crystal & space group & system & theory & result & expt. \\
\hline
Ga2Al5IrO12 & P-1 & (01-1) surface & r2SCAN meta-GGA & γ$_{surf}$ 1.53 J m-2 & - \\
α-quartz-type BPO$_4$ & - & - & r2SCAN meta-GGA & K$_0$ 96 GPa & BPO4 (I-4): bulk modulus 56 GPa (powder, high-pressure X-ray diffraction) \\
BaCaMgMoO$_6$ & R3, no. 146 & - & r2SCAN meta-GGA & magnetic moment 0.00 μB per atom & - \\
Ag3Sb & P63/mmc & - & r2SCAN, harmonic & r2SCAN wavenumber of the lowest Γ-point optical phonon (negative when imaginary) 47 cm^-1; r2SCAN frequency of the highest-lying Γ phonon before the LO-TO correction 141 cm^-1; lowest cell-doubling phonon frequency (r2SCAN, negative if imaginary) 29 cm^-1; largest imaginary phonon frequency (r2SCAN, given as negative, 0 if none) 0 cm^-1; maximum phonon wavenumber at the r2SCAN level 141 cm^-1; mean vibrational frequency from the r²SCAN functional 83 cm^-1 & - \\
TiSi$_2$O$_6$ & C2/c, no. 15 & - & r2SCAN meta-GGA & ΔH$_f$ -3.07 eV per atom & - \\
CuMgBeAlS4 & I-4 & - & r2SCAN meta-GGA & calculated band gap 2.64 eV & - \\
IrPt$_2$Al$_2$ & I4/mmm, no. 139 & - & r2SCAN meta-GGA & rigidity modulus 68 GPa; modulus of elasticity 185 GPa & - \\
(101) CaSn surface & Cmcm, no. 63 & - & r2SCAN meta-GGA & work function Φ 3.77 eV & - \\
NaInN & P6$_3$/mmc, no. 194 & - & r2SCAN meta-GGA & K$_0$ 27 GPa & - \\
LiCuI2 & I-42d & - & r2SCAN meta-GGA & K$_0$ 25 GPa & - \\
(111) CaCu$_4$Zn$_5$In$_2$ surface & P4/mbm, no. 127 & - & r2SCAN meta-GGA & γ$_{surf}$ 1.14 J m-2 & - \\
(201) HfNi$_4$Si$_2$ surface & P4$_2$/mnm, no. 136 & nonmagnetic calculation & r2SCAN meta-GGA & work function Φ 4.58 eV & - \\
Ta4N5 & I4/m & - & r2SCAN meta-GGA & ΔH$_f$ -1.27 eV per atom & - \\
CaLa$_2$Cu$_6$ & P6/mmm, no. 191 & - & r2SCAN meta-GGA & K$_0$ 67 GPa & - \\
Ba$_4$LaIn$_2$HfO$_{10}$ & P4/mmm, no. 123 & nonmagnetic calculation & r2SCAN meta-GGA & volume 16.8 Å³ per atom & - \\
VNiB & Pnma & - & r2SCAN, for its lowest face & γ$_s$ 3.03 J m-2; workfunction ϕ 4.87 eV & - \\
(01$\bar{1}$2) AlRhF$_6$ surface & R$\bar{3}$, no. 148 & - & r2SCAN meta-GGA & ionization energy 8.35 eV & - \\
Hf2TiSi2 & P4/mbm & (210) surface & r2SCAN meta-GGA & γ$_{surf}$ 2.37 J m-2 & - \\
NbO(PO$_4$) & P2$_1$/c, no. 14 & - & r2SCAN meta-GGA & magnetic moment 0.00 μB per atom & - \\
InGaAl2O6 & C2/c & - & r2SCAN meta-GGA & self-trapped hole level depth 2.23 eV; self-trapping energy for holes 0.97 eV; O-site self-trapped hole (STH) level above the valence band edge 2.23 eV & - \\
Zn$_3$BeTe$_4$ & P$\bar{4}$3m, no. 215 & - & r2SCAN+rVV10 & ΔH$_f$ -0.50 eV per atom & - \\
GeSi$_{11}$C$_{12}$ & P31m, no. 157 & - & HSE06 hybrid DFT & calculated E$_g$ (with SOC) 3.15 eV & - \\
W$_2$OsRh$_3$ & Pmn2$_1$, no. 31 & - & r2SCAN meta-GGA & mean formation energy of a set of vacancies 2.84 eV & - \\
Sr4GeTe2 & I-42d & - & r2SCAN meta-GGA & ΔH$_f$ -1.40 eV per atom & - \\